Calculated properties

SevenNet-0 (machine-learned potential) run on C15 Mg₂Gd finished: V/N = 26.4 A^3/atom [measured: volume 26.04 Å³/atom (diffraction)]
DFT (LDA) run on W in Im-3m, -1% uniaxial strain along [110] finished: V/N = 15.4 A^3/atom [measured: unstrained W (Im-3m): volume 15.85 Å³/atom (diffraction)]
SevenNet-0 (machine-learned potential) run on rhombohedral ordered GeS₀.₂₅Te₀.₇₅ in R3m, No. 160 finished: V/N = 27.8 A^3/atom
r2SCAN+D3(BJ) run on HfSTe in P3m1 finished: V/N = 26.4 A^3/atom